DFT results

A neutral Pt vacancy (site 1 of 4) in TaPt9Ga2 [P4/mmm] (24-atom cell) was studied in DFT-PBEsol, where its mean density of states in a window of roughly ±0.4 eV centred on E<sub>F</sub> equals 0.428 states/eV per atom.
Within DFT-PBEsol, Ge substituting for P (next to 3 Al and 1 Ga) in Ga5Al3N6P2 [Cm] (1 in 4) is found to have a mean density of states in a window of roughly ±0.4 eV centred on E<sub>F</sub> of 0.058 states/eV per atom.
Within DFT-PBEsol, AlCaSi [I4<sub>1</sub>md] is found to have an a of 4.203 Å, a c lattice constant of 14.61 Å, a crystallographic density D<sub>x</sub> of 2.449 g/cm^3, an average nearest-neighbour interatomic distance of 2.681 Å and a shortest interatomic contact of 2.417 Å.
A neutral rhodium-on-platinum antisite (RhPt) in PtRhMo [I4mm] (calculated in a cell of 27 atoms) was studied in DFT-PBEsol, where its mean density of states in a window of roughly ±0.4 eV centred on E<sub>F</sub> equals 0.767 states/eV per atom.
Within DFT-PBEsol, a neutral H interstitial in MgZr2In [I4/mmm] (32-atom cell) is found to have a mean density of states in a window of roughly ±0.4 eV centred on E<sub>F</sub> of 0.831 states/eV per atom.
Within DFT-HSE06, a neutral Y interstitial in K2YBiS4 [P2/m] (32-atom cell) is found to have a theoretical widest band gap in the vicinity of the Fermi level of 1.198 eV, a theoretical HOMO-LUMO energy gap ΔE<sub>HL</sub> of 1.052 eV, a net spin magnetization integrated over the cell of 1 μB and a maximum local spin moment of 0.309 μB.
manganese distannide [I4/mcm] was studied in DFT-PBEsol, where its average volume per atom equals 18.7 Å3/atom. Experimentally, it has a volume of 20.13 Å³/atom (diffraction).
Within r2SCANh, Zn<sub>3</sub>Cd<sub>3</sub>S<sub>4</sub>Se<sub>2</sub> [Cm] is found to have an average volume per atom of 23.3 Å3/atom.
Within GAM, substitutional nickel on the cobalt site (NiCo) in Ga<sub>4</sub>CoCa [P2<sub>1</sub>/m] (1 of 4 replaced) is found to have a mean density of states in a window of roughly ±0.4 eV centred on E<sub>F</sub> of 0.454 states/eV per atom.
Substitutional palladium on the nickel site (PdNi) (site 1 of 3) in Ni<sub>5</sub>Mg<sub>3</sub>O<sub>8</sub> [R-3m] (1 of 10 replaced) was studied in HISS (remark: not the ground state), where its theoretical widest band gap in the vicinity of the Fermi level equals 4.196 eV, its theoretical HOMO-LUMO energy gap ΔE<sub>HL</sub> equals 4.196 eV, its net spin magnetization integrated over the cell equals 16 μB and its maximum local spin moment equals 1.774 μB.
Within optPBE-vdW, substitutional aluminum on the gallium site (AlGa) in GaPd<sub>2</sub>Mg [P6<sub>3</sub>/mmc] (1 of 8 replaced) is found to have a mean density of states in a window of roughly ±0.4 eV centred on E<sub>F</sub> of 0.392 states/eV per atom.
Within DFT-PBEsol, Ca<sub>4</sub>O<sub>3</sub>F<sub>2</sub> [C2/m] is found to have a heat of formation of -3.28 eV per atom.
Within PET-OMat-S (machine-learned potential), substitutional gallium on the aluminum site (GaAl) (8-fold site) in Al<sub>2</sub>Co<sub>2</sub>Ir<sub>2</sub>MnHf [P-4m2] (1 of 8 replaced) is found to have a ΔE<sub>sub</sub> of 0.73 eV.
Within DFT-r2SCAN, the (0001) face of FeCr<sub>3</sub> [R-3m] (film thickness 4.0 Å) (remark: doubtful) is found to have a magnetic moment per atom of 1.33 μB per atom.
Substitutional hafnium on the niobium site (HfNb) in NbSc<sub>2</sub>Si<sub>2</sub> [P4/mbm] (1 of 6 replaced) was studied in MS-B86bl, where its mean density of states in a window of roughly ±0.4 eV centred on E<sub>F</sub> equals 0.798 states/eV per atom.
The (10-10) face of Sr<sub>2</sub>RaS<sub>3</sub> [P-3m1] (film thickness 11.3 Å) was studied in DFT-HSE06, where its surface energy per unit area equals 1.06 J/m2.
A neutral silver vacancy (VAg) (site 5 of 7) in In<sub>3</sub>Ag<sub>13</sub> [Amm2] (calculated in a cell of 32 atoms) was studied in DFT-r2SCAN, where its mean density of states in a window of roughly ±0.4 eV centred on E<sub>F</sub> equals 0.261 states/eV per atom.
Within DFT-PBEsol, substitutional aluminum on the gallium site (AlGa) in BiGa<sub>2</sub>Sr<sub>5</sub> [Fmmm] (1 of 8 replaced) is found to have an a of 11.96 Å, a b-axis lattice constant of 11.97 Å, a c lattice constant of 15.54 Å, an avg. dopant–NN distance of 2.621 Å and a lattice volume change on a per-atom basis of 0.503 %.
Within r2SCAN+rVV10, the (0 1 0) face of Co<sub>2</sub>Fe<sub>3</sub>Mn [Cmmm] (film thickness 11.9 Å) is found to have a mean density of states in a window of roughly ±0.2 eV centred on E<sub>F</sub> of 0.663 states/eV per atom, a spin polarization near the Fermi level of -48.74 % and a maximum local spin moment of 3.258 μB.
Within v2-sregTM, Mg2WMoO6 [R3] is found to have a mean density of states in a window of roughly ±0.4 eV centred on E<sub>F</sub> of 0.309 states/eV per atom, a spin polarization near the Fermi level of -79.34 % and a maximum local spin moment of 2.065 μB.
A neutral cesium vacancy (VCs) in cubic perovskite cesium cadmium trichloride (calculated in a cell of 35 atoms) was studied in DFT (LDA) (remark: doubtful), where its net spin magnetization integrated over the cell equals 0.000 μB and its maximum local spin moment equals 0.000 μB.
Within TASK, a neutral tantalum vacancy (VTa) (next to 3 S and 3 Se) in Mo<sub>2</sub>Ta<sub>2</sub>S<sub>3</sub>Se<sub>5</sub> [P3m1] (calculated in a cell of 36 atoms) is found to have a mean density of states in a window of roughly ±0.4 eV centred on E<sub>F</sub> of 0.267 states/eV per atom.
Within DFT-HSE06, calcium magnesium tungstate [P2<sub>1</sub>/c] is found to have a shortest interatomic contact of 1.910 Å.
Within DFT-HSE06, a sheet of Sn3CuO4 is found to have a mean density of states in a window of roughly ±0.4 eV centred on E<sub>F</sub> of 0.074 states/eV per atom.
Within DFT-PBEsol, the (100) surface of Hg2SnSiAs4 [I-4] (9.0 Å film) is found to have an electron affinity of 4.37 eV.
A neutral silicon interstitial (Si<sub>i</sub>) in CoHfSi [P4/nmm] (24-atom cell, chemical potentials of the pure elements) was studied in TM (remark: doubtful: it includes the strain energy of another functional's geometry), where its E<sub>f</sub> equals 2.71 eV.
Within DFT-PBEsol, a neutral sodium vacancy (VNa) (6-fold site) in InNa<sub>3</sub>P<sub>2</sub>O<sub>8</sub> [C2/m] (calculated in a cell of 42 atoms) (remark: doubtful) is found to have a net spin magnetization integrated over the cell of 0.396 μB and a maximum local spin moment of 0.034 μB.
Substitutional copper on the zinc site (Cu<sub>Zn</sub>) (site 1 of 2) in trizinc divanadate [Cmce] (1 of 6 replaced) was studied in PBE0, where its theoretical widest band gap in the vicinity of the Fermi level equals 4.358 eV, its theoretical HOMO-LUMO energy gap ΔE<sub>HL</sub> equals 4.358 eV, its net spin magnetization integrated over the cell equals 1 μB and its maximum local spin moment equals 0.771 μB. Experimentally, undoped Zn3V2O8 (Cmce) has a band gap of 2.96 eV (powder, UV-vis absorption edge with integrating sphere).
Cr<sub>2</sub>Cu<sub>2</sub>Ba<sub>2</sub>TeS<sub>5</sub> [Pm] was studied in PBEsol+DMFT, where its largest paramagnetic-state d-shell local moment at long times equals 3.219 μB and its largest instantaneous d-shell magnetic moment equals 3.413 μB.
BiCd<sub>2</sub>SbAs<sub>2</sub>O<sub>10</sub> [P1] was studied in LAK (remark: doubtful: it includes the strain energy of another functional's geometry), where its heat of formation equals -1.56 eV per atom.
Within DFT-r2SCAN, Cu<sub>2</sub>Ag<sub>2</sub>Co [Fmmm] is found to have a mean density of states in a window of roughly ±0.4 eV centred on E<sub>F</sub> of 0.417 states/eV per atom, a spin polarization near the Fermi level of -33.34 % and a maximum local spin moment of 1.832 μB.
Fe<sub>2</sub>Mo<sub>3</sub>Cr [Amm2] was studied in DFT-PBEsol (remark: doubtful: the cell and its end members may not have kept one structure), where its Cr<sub>2</sub>Fe–Mo<sub>2</sub>Fe mixing energy (Fmmm endmembers as reference) equals -13.94 meV per atom.